How well do first-principles methods describe HgBr (I4/mmm)?

Lattice constant c: calculated: HSE06+D3 11.25 Å; r2SCAN+D3(BJ) 11.29 Å | expt.: 11.1 Å
Volume: calculated: LDA 27.66 Å³/atom; HSE06+D3 31.9 Å³/atom; rev-vdW-DF2 30.57 Å³/atom; PET-OMAD-S+D3(BJ) (machine-learned potential) 27.51 Å³/atom; PBEsol+D3(BJ) 27.72 Å³/atom; MACE-MPA-0+D3(BJ) (machine-learned potential) 31.58 Å³/atom; r2SCAN+D3(BJ) 30.43 Å³/atom; optB86b-vdW 30.45 Å³/atom; r2SCAN+rVV10 29.86 Å³/atom; SevenNet-0+D3(BJ) (machine-learned potential) 30.55 Å³/atom; r2SCAN+D4 30.67 Å³/atom | expt.: 30.00 Å³/atom (diffraction)
Formation energy: calculated: r2SCAN+rVV10 -0.492 eV/atom; r2SCAN+D3(BJ) -0.63 eV/atom; rev-vdW-DF2 -0.56 eV/atom; LDA -0.635 eV/atom; optB86b-vdW -0.394 eV/atom; HSE06+D3 -0.489 eV/atom; r2SCAN+D4 -0.506 eV/atom; SevenNet-0+D3(BJ) (machine-learned potential) -0.584 eV/atom | expt.: -206.9 kJ/mol for Hg2Br2, or -0.5361 eV/atom (formation enthalpy, tetragonal); -213.2 kJ/mol for Hg2Br2, or -0.55235 eV/atom (formation enthalpy, calorimetry); -206.7 kJ/mol for Hg2Br2, or -0.5356 eV/atom (formation enthalpy, 298 K); -49.42 kcal/mol for Hg2Br2, or -0.5358 eV/atom (formation enthalpy, 298 K)
Density: calculated: r2SCAN+rVV10 7.8 g/cm³; optB86b-vdW 7.65 g/cm³; r2SCAN+D4 7.59 g/cm³; HSE06+D3 7.301 g/cm³; r2SCAN+D3(BJ) 7.652 g/cm³ | expt.: 7.51 g/cm³
Lattice constant a: calculated: r2SCAN+D3(BJ) 4.643 Å; HSE06+D3 4.761 Å | expt.: 4.667 Å; 4.66 Å; 4.65 Å (calomel type (D3_1)); 4.659 Å (tetragonal)
Highest zone-center phonon (calculated without LO-TO splitting): calculated: r2SCAN+rVV10 209 cm⁻¹; LDA 212 cm⁻¹; rev-vdW-DF2 198.5 cm⁻¹; PET-OMAD-S+D3(BJ) (machine-learned potential) 208.7 cm⁻¹; r2SCAN+D3(BJ) 209.9 cm⁻¹ | expt.: 221 cm⁻¹ (tetragonal, single crystal, 300 K, A1g mode, Raman scattering); 220 cm⁻¹ (Raman and infrared spectroscopy)